First-principles data

tetragonal RuNi intermetallic in P4/mmm, tetragonal, +1.5% uniaxial strain along [100] | r2SCAN | volume: 12.1 Å³/atom
YAlSe3 in R32, -1% biaxial strain in the (0001) plane | PBEsol | volume: 23.9 Å³/atom
rhombohedral MgSnN₂ (magnesium tin nitride) in R3m, rhombohedral | LDA | volume: 13.7 Å³/atom
tetragonal GaSb (gallium antimonide) in I4̄m2, tetragonal | RPBE | volume: 25.5 Å³/atom
orthorhombic TiNbVN₃ (titanium niobium vanadium nitride) in Imm2, orthorhombic, +3% biaxial strain in the (100) plane | LDA | volume: 9.7 Å³/atom
Cs2Se in P63/mmc | PBE | volume: 43.6 Å³/atom
monoclinic Sc₂TaNbO₈ (scandium tantalum niobium oxide) in C2, monoclinic | r2SCAN | volume: 11.8 Å³/atom
orthorhombic SrPdGa₃ intermetallic in Cmcm, orthorhombic, +2% uniaxial strain along [100] | SevenNet-l3i5 (machine-learned potential) (remark: doubtful: it relaxed to a cell whose proportions differ from the given one's by over 8%) | volume: 21.1 Å³/atom
orthorhombic Se in Pbam, orthorhombic | PBE+D3(BJ) | volume: 21.9 Å³/atom; vs measured: Se (P21/c): volume = 30.28 Å³/atom (diffraction)
BN in P63/mmc | LDA | volume: 8.6 Å³/atom; vs measured: volume = 9.04 Å³/atom (diffraction)
Si2N2O in Cmc21, -1.2% biaxial strain in the (010) plane | PET-OMAD-S+D3(BJ) (machine-learned potential) | volume: 11.5 Å³/atom; vs measured: unstrained Si2N2O (Cmc21): volume = 11.76 Å³/atom (diffraction)
tetragonal AuBiO₂ (gold bismuth oxide) in P4mm, tetragonal | MACE-MPA-0 (machine-learned potential) (remark: doubtful: it relaxed to a cell whose proportions differ from the given one's by over 8%) | volume: 17.5 Å³/atom
tetragonal ScAgTi₂O₆ (scandium silver titanium oxide) in I4̄2m, tetragonal | r2SCAN | volume: 10.8 Å³/atom
purple plague (AuAl₂), +1.5% uniaxial strain along [001] | PBE | volume: 18.7 Å³/atom; vs measured: unstrained AuAl2 (Fm-3m): volume = 18.00 Å³/atom (diffraction)
tetragonal CdZnS₂ (cadmium zinc sulfide) in P4̄m2, tetragonal | PBEsol | volume: 21.9 Å³/atom
HfTiSi4 in Amm2 | PBE | volume: 15.4 Å³/atom
cubic Rb₃Bi | PBEsol | volume: 44.3 Å³/atom
orthorhombic BaSrZrTiO₆ in Pmmm, orthorhombic | r2SCAN | volume: 13.5 Å³/atom
trigonal GeBi₂Sb₂Te₇ in P3̄m1, trigonal, +2% biaxial strain in the (0001) plane | LDA | volume: 31.7 Å³/atom
Cd6S2Se3Te in P31m, +1.2% uniaxial strain along [0001] | MACE-MPA-0 (machine-learned potential) | volume: 29.9 Å³/atom
orthorhombic La₂Mg₃Cd₅ intermetallic in Amm2, orthorhombic | r2SCAN | volume: 25.9 Å³/atom
Ge3C in P-4m2, +2% uniaxial strain along [100] | optB86b-vdW | volume: 17.8 Å³/atom
hexagonal InAlO₃ (indium aluminum oxide) in P6₃/mmc, hexagonal, -1.5% biaxial strain in the (0001) plane | r2SCAN | volume: 10.7 Å³/atom
orthorhombic SrCaCo₂O₅ (strontium calcium cobalt oxide) in Pmmm, orthorhombic | PET-OMat-S (machine-learned potential) | volume: 12.3 Å³/atom
rhombohedral GaAlP₂ (gallium aluminum phosphide) in R3m, rhombohedral, -3% biaxial strain in the (0001) plane | PBEsol | volume: 19.9 Å³/atom
rhombohedral HfZr₄C₂N₃ in R3m, rhombohedral, at 8 GPa | PET-MAD-S 1.6 (machine-learned potential) | volume: 12.0 Å³/atom
orthorhombic Sn₂CSi₅ in Cmm2, orthorhombic | PBEsol | volume: 20.2 Å³/atom
monoclinic Zr₂TiPtSi₄ (zirconium titanium platinum silicide) in Pm, monoclinic, +1% biaxial strain in the (100) plane | PBE | volume: 16.5 Å³/atom
orthorhombic RuCuAl₂ intermetallic in Amm2, orthorhombic, -1% biaxial strain in the (001) plane | PBEsol | volume: 13.0 Å³/atom
cubic Te in Pm3̄m, cubic | r2SCAN | volume: 32.1 Å³/atom; vs measured: Te (P3221): volume = 33.77 Å³/atom (diffraction)
V4Ni2B in Fd-3m | PBE | volume: 11.9 Å³/atom
hexagonal TiSiO₄ in P6̄m2, hexagonal | PBE | volume: 20.9 Å³/atom